DFT results

According to r2SCAN0, SrB2O4 (Pbcn) has an enthalpy of formation of -2.96 eV/atom.
According to r2SCAN, Al2ScYO6 (P-3m1) has a net magnetic moment μ of 0.00 μ_B/atom.
At the linear response in r2SCAN level, Tc2YSi (Cmcm) (spin-orbit: if heavy) shows an electron-phonon coupling constant λ of 0.40.
According to r2SCAN+rVV10, CdPt3Mg4 (Im-3m) has a mean atomic volume of 16.2 Å³ per atom.
At the PBEsol level, Mg2HfZr3N6 (C2/m) shows a shear modulus G of 157 GPa and a tensile modulus of 381 GPa.
According to r2SCAN, Th2S3-type Ti2O3 has a mean atomic volume of 9.0 Å³ per atom. Experimentally, Ti2O3 (R-3c) has a volume of 10.44 Å³/atom (diffraction).
According to r2SCAN, TaZrLaSrO4N2 (P21) (gap: HSE06, wavelength: 775, thickness: 500) has a calculated Kane energy at the minimum direct band gap of 0.09 eV.
According to r2SCAN+rVV10, the (001) surface of Mg2HgTe3 (I-4m2) has a surface energy of 0.24 J m-2.